| formula | space group | case | theory | result | measured |
|---|---|---|---|---|---|
| CuZn4O5 | #82 | - | r2SCAN+U | shear modulus of elasticity 34 GPa; Young's modulus 93 GPa | - |
| Zn3Ti4Mo3O20 (010) | #13 | - | r2SCAN meta-GGA | valence band maximum below the vacuum level 7.26 eV | - |
| PtSnSe (210) | #198 | - | r2SCAN+rVV10 | γ_surf 1.23 J/m2 | - |
| chalcopyrite In0.5Ga0.5As | - | - | HSE06 hybrid DFT | net magnetic moment μ 0.00 μ_B/atom | - |
| CaZn3BiSb2Te | P-3m1 | - | r2SCAN meta-GGA | ΔEf -0.46 eV/atom | - |
| V2CrSi | Ama2 | - | r2SCAN meta-GGA | cell volume per atom 12.2 Å^3/atom | - |
| A15 Mo3Pt | - | - | r2SCAN meta-GGA | net magnetic moment μ 0.00 μ_B/atom | - |
| Ca3Mo2O7 | Cc | - | r2SCAN+U | ρ_calc 4.62 g cm⁻³; ΔE vs. competing phases 10 meV/atom | - |
| Cs2RbGaOS2 | P21/c | - | HSE06 hybrid DFT | lattice contribution to the a-axis thermal conductivity at 300 K (HSE06 + BTE) 0.37 W m-1 K-1; HSE06 phonon thermal conductivity in the b direction at 300 K from Boltzmann transport theory 0.33 W m-1 K-1; lattice thermal conductivity along the c axis at 300 K (BTE, HSE06) 0.37 W m-1 K-1; HSE06 BTE mean free path Λ50 at 50% thermal conductivity accumulation at 300 K 7.6 nm; HSE06-BTE average κ_lat at 300 K with no isotope scattering 0.36 W m-1 K-1; relative weight of the four-phonon channel in the scattering of phonons that carry heat, from HSE06-based Boltzmann transport at 300 K 14.7 % | - |
| Li2GeSiO2N2 | #31 | - | HSE06 hybrid DFT | ΔEf -1.41 eV/atom | - |
| TlIn2I3 | P-3m1 | - | DD-r2SCANH with spin-orbit coupling | calculated energy gap 1.30 eV | - |
| Ra4Ba2Hf5TiO18 | #12 | - | r2SCAN meta-GGA | ρ_calc 9.15 g cm⁻³; ΔE vs. competing phases 11 meV/atom; cohesive energy (E_coh) 6.80 eV/atom | - |
| Mn4Co8AlSi3 | #221 | - | r2SCAN meta-GGA | ρ_calc 7.58 g cm⁻³; ΔE vs. competing phases -3 meV/atom; cohesive energy (E_coh) 4.74 eV/atom; Fermi-level density of states 0.33 per eV per atom | - |
| HgGa2Se2 | #187 | element: Hg | a learned potential, harmonic, on a structure that the potential relaxed and DFT didn't | lowest Γ-point optical phonon frequency from a machine-learned potential (negative if imaginary) 18 cm^-1; ω_max(Γ) (MLIP, no LO-TO splitting) 313 cm^-1; minimum phonon frequency over cell-doubling q-points with a machine-learned interatomic potential (negative values denote imaginary frequencies) -25 cm^-1; frequency of the most unstable phonon mode with a machine-learned interatomic potential (negative, or 0 if all modes are stable) -25 cm^-1; maximum phonon frequency (machine-learning potential) 313 cm^-1 | - |
| LiMg4Cd4 | #164 | - | r2SCAN meta-GGA | net magnetic moment μ 0.00 μ_B/atom | - |
| TiMoC2 (10-1) | #14 | - | r2SCAN meta-GGA | E_vac − EF 4.01 eV | - |
| Ga2BiSb2 | R3m | - | r2SCAN meta-GGA | cell volume per atom 30.9 Å^3/atom | - |
| SnV4O9 | #85 | - | r2SCAN+U | net magnetic moment μ 0.00 μ_B/atom | - |
| AlSi2 (001) | #141 | - | r2SCAN meta-GGA | γ_surf 1.01 J/m2 | - |
| ordered In0.2Al0.8P | #82 | - | r2SCAN+rVV10 | cell volume per atom 21.3 Å^3/atom | - |
| BeGeN2 | #115 | start: r²SCAN | G₀W₀@r2SCAN | lowest direct r2SCAN+G0W0 bandgap 4.92 eV; direct QP gap minus fundamental QP gap (G_0W_0 from r2SCAN) 0.00 eV | BeGeN2 (Pmc21): band gap 4.9 eV (powder, diffuse reflectance) |
| AgGaSi2P4 (211) | #121 | - | r2SCAN+rVV10 | γ_surf 0.95 J/m2 | - |
| Ti3NbN4 | #156 | - | r2SCAN with the coupling to phonons | electronic heat capacity coefficient calculated with r2SCAN, after any correction for spin-orbit interaction 13.11 mJ/(mol K²) | - |
| Zn2SiF6 | #205 | - | r2SCAN meta-GGA | differential Raman cross-section per unit volume of the most intense peak above 50 cm⁻¹ 69.9 10⁻⁹ per cm and steradian; Raman efficiency summed over all non-longitudinal modes above 50 cm⁻¹ 189.1 10⁻⁹ per cm and steradian; area of the dominant Raman line normalised to that of the whole spectrum 37 %; maximum zone-center phonon frequency without the nonanalytic correction 747 cm^-1 | - |
| AgCuMgGeTe4 | I-4 | - | r2SCAN+rVV10 | bulk modulus B0 48 GPa | - |
| GdYH2O2 | #26 | - | r2SCAN meta-GGA | maximum magnetic moment on an individual atom 6.85 μ_B; saturation magnetisation μ_0M_s 0.00 T; E(lowest non-FM order) − E(FM) -3 meV per magnetic atom | - |
| Ag3Zn4Ga | #187 | - | r2SCAN meta-GGA | bulk modulus B0 96 GPa | - |
| AgBaHgAlTe4 | #144 | temperature: 300 | Boltzmann equation in PET-MAD, on a structure that the potential relaxed and DFT didn't | MLIP-BTE average phonon linewidth normalized by frequency at 300 K 15.60 % | - |
| In2SnTa2O6 | #148 | - | r2SCAN+rVV10 | bandwidth of hyperbolic dispersion 0.30 eV; C* value in CIELAB colour space 6; lightness L* 72; colour coordinate a* 5; b* 4; lowest plasma energy Ep over electric-field directions 0.96 eV | - |
| Li2CaAg4 | I4/mmm | - | r2SCAN meta-GGA | calculated energy gap 0.00 eV | - |
| YZrSi2O3N3 | Cc | - | r2SCAN meta-GGA | net magnetic moment μ 0.00 μ_B/atom | - |
| wurtz-stannite Li2CdSnS4 | - | without spin polarization | r2SCAN+rVV10 | ΔEf -1.01 eV/atom | - |